Formula & Symmetry & System & Theory & Remark & Result & expt. \\
\hline
ordered Hf₀.₇₅Zr₀.₂₅O₂ & No. 121 & +3% uniaxial strain along [001] & DFT-PBEsol & - & strain energy per atom 8.487 meV per atom; uniaxial tensile stress (negative in compression) 8.203 GPa & - \\
zincblende boron phosphide & - & - & PET-MAD-S 1.6 (machine-learned potential) & without LO-TO splitting & highest Γ-point phonon frequency 803 cm^-1 & highest zone-centre phonon = 794 cm⁻¹ (zinc blende, 300 K, Raman scattering) \\
silica & No. 1 & - & PET-MAD-S 1.6 (machine-learned potential) & - & mean atomic volume 17.0 A^3/atom & volume = 14.74 Å³/atom (diffraction) \\
HfSTe & - & 2D sheet, +0.75% biaxial strain in its plane & DFT-PBEsol & without LO-TO splitting & highest Γ-point phonon frequency 301 cm^-1 & - \\
ordered K₀.₅Li₀.₅NbO₃ & No. 155 & - & DFT-PBE & - & calculated E_g (direct) 2.010 eV & - \\
C₂Na₂Pd & No. 164 & +2% biaxial strain in the (0001) plane, other dimensions held & DFT-PBEsol & - & electron effective mass 0.21 m₀ & - \\
Al₄CuRu & No. 97 & - & DFT (LDA) & doubtful: it includes the strain energy of another functional's geometry & E_f -0.33 eV/atom & - \\
Ba₃S₄Sn & No. 221 & - & B3LYP & - & calculated E_g (direct) 2.091 eV & - \\
Ag₃Li₃Sn₂ & No. 25 & - & PET-OMAD-S (machine-learned potential) & - & G_Hill 34.01 GPa; Young's modulus (Voigt–Reuss–Hill average) 85.68 GPa & - \\
alpha-Ga2O3 & R-3c & - & HSE06@PBE & - & calculated E_g (direct) 4.663 eV & smallest direct gap = 5.3 eV (α (corundum)) \\
CdIn₂Se₂Te₂ & No. 5 & -1.5% uniaxial strain along [100] & SevenNet-l3i5 (machine-learned potential) & - & strain energy per atom 1.058 meV per atom; uniaxial tensile stress (negative in compression) -0.676 GPa & - \\
CrMnTe2 & R3m & - & PET-OMat-S (machine-learned potential) & - & mean atomic volume 30.5 A^3/atom & - \\
BaCrSb2 & I4/mmm & +0.8% uniaxial strain along [001] & DFT-PBEsol & - & total magnetic moment per atom 0.00 μB/atom & - \\
BiNaSe₂ & No. 166 & - & DFT-PBE & - & electron effective mass 0.17 m₀ & - \\
AsN₄Pb₂Tl & No. 82 & at 4 GPa & DFT (LDA) & - & calculated E_g (direct) 0.623 eV & - \\
Li9P2N & R-3m & +3% biaxial strain in the (10-10) plane & GLLB-SC & doubtful & electron effective mass 0.45 m₀ & - \\
sodium metasilicate & No. 36 & -2.4% biaxial strain in the (010) plane & PBEsol+D3 & - & electron effective mass 0.46 m₀ & - \\
B1 silicon carbide & - & - & GFN1-xTB (tight binding) & - & E − E(P63mc, form 1) 831.5 meV per atom & - \\
neodymium monotelluride & No. 225 & - & MACE-MPA-0 (machine-learned potential) & - & bulk modulus K 57 GPa & - \\
NiCu7 & C2/m & +2.4% biaxial strain in the (001) plane, other dimensions held & DFT-PBEsol & - & density of states within about 0.2 eV of the Fermi energy 0.387 states/eV per atom; strain energy per atom 14.30 meV per atom; mean in-plane stress σ_∥ (positive = tensile) 8.360 GPa & - \\
oldhamite (calcium sulfide) & - & - & DFT-r2SCAN & - & mean atomic volume 23.2 A^3/atom & volume = 23.03 Å³/atom (diffraction) \\
AlAs₂Ga₂P & No. 6 & +2% biaxial strain in the (001) plane, other dimensions held & HSE06@PBE & - & calculated E_gap 1.65 eV & - \\
Nb2MoVSe8 & Pm & - & DFT-PBEsol & doubtful & density of states within about 0.4 eV of the Fermi energy 0.717 states/eV per atom & - \\
AlGa₂O₆Sc & No. 146 & - & DFT-r2SCAN & doubtful: it includes the strain energy of another functional's geometry & E_f -2.82 eV/atom & - \\
CFTS & No. 121 & - & DFT-r2SCAN & - & total magnetic moment per atom 0.50 μB/atom & - \\
ordered PbS₀.₅Se₀.₅ & No. 129 & +0.75% biaxial strain in the (001) plane & WC & - & electron effective mass 0.13 m₀ & - \\
ordered Na₀.₅Li₀.₅Cl & No. 38 & - & PBE+D4 & - & calculated E_g (direct) 5.067 eV & - \\
NbZrO4 & P4/mmm & +1.2% uniaxial strain along [110] & DFT-PBEsol & - & a 3.569 Å; lattice parameter c 4.958 Å; mass per unit volume 6.527 g/cm^3; mean NN distance 2.161 Å; d_min(O–first shell) 2.156 Å; first-shell O bond distance (max.) 2.542 Å & - \\
Pb₇S₂Se₅ & No. 12 & - & DFT-PBE & doubtful & m_h* (harmonic average over directions) 0.154 m₀ & - \\
BiNb₆Sb & No. 200 & -1.5% biaxial strain in the (001) plane & DFT-PBEsol & - & mean atomic volume 17.9 A^3/atom & - \\
wurtzite AlP & P63mc & - & DFT (LDA) & - & electron effective mass 0.32 m₀ & - \\
YCd4PO4 & P4/mmm & +0.8% biaxial strain in the (001) plane & DFT-r2SCAN & - & mean atomic volume 16.6 A^3/atom & - \\